DFT results

At the hybrid DFT (HSE06) level, Ba₂HfS₂Se₂ in #139 (+2.4% biaxial (001) strain at constant perpendicular cell length) (remark: without LO-TO splitting) shows a highest phonon wavenumber at q = 0 (without LO–TO splitting) of 294 cm^-1. At the DFT (LDA) level, ordered TaGe₀.₅Si₁.₅ in #38 (remark: doubtful: it includes the strain energy of another functional's geometry) shows a formation energy per atom of -0.41 eV per atom. According to SCAN, Al₃MgRu₂ in #123 (remark: doubtful: it includes the strain energy of another functional's geometry) has a formation energy per atom of -0.67 eV per atom. At the PET-OMAD-S (machine-learned potential) level, ordered Sn₀.₂₅Ge₀.₇₅ in #160 shows a V/N of 25.7 A^3/atom. According to LDA+U, O3-NiO₂ has a calculated minimum direct energy gap of 1.606 eV. Measurements on CdTe (F-43m) find a volume of 34.01 Å³/atom (diffraction). At the MS-B86bl level, zinc-blende CdTe in F-43m shows a V/N of 35.6 A^3/atom. As measured, Ir2La (Fd-3m) has a = 7.688 Å (C15 Cu2Mg type). At the DFT (r2SCAN) level, cubic Laves phase Ir₂La shows a crystal density of 15.22 g/cm^3, an average nearest-neighbor distance of 2.880 Å, a cell parameter a of 7.702 Å and a mean distance between the iridium site and the 6 closest atoms of 2.723 Å. At the HISS level, Al₃Fe₂Mn in #65 shows a magnetic moment per atom of 0.00 μB per atom. According to PBEsol on HSE06 bands + spin-orbit coupling, GeSi7 in P3m1 (-1% biaxial strain in the (10-10) plane) (remark: doubtful) has an isotropically averaged hole mobility (T = 300 K) of 2854 cm²/Vs and a hole mobility perpendicular to the strained plane at room temperature of 1496 cm²/Vs. According to PET-OMAD-S (machine-learned potential), ramsdellite O₂Ti (pressure: 20 GPa) has a min. optical phonon freq. at Γ (imag. as negative) of 144.1 cm^-1. According to DFT (r2SCAN), AlB4N5 in I-4m2 (at 10 GPa) has a V/N of 6.5 A^3/atom. At the DFT-PBEsol level, Cd₃Se₃TeZn in #8 shows a formation energy per atom of -0.52 eV per atom.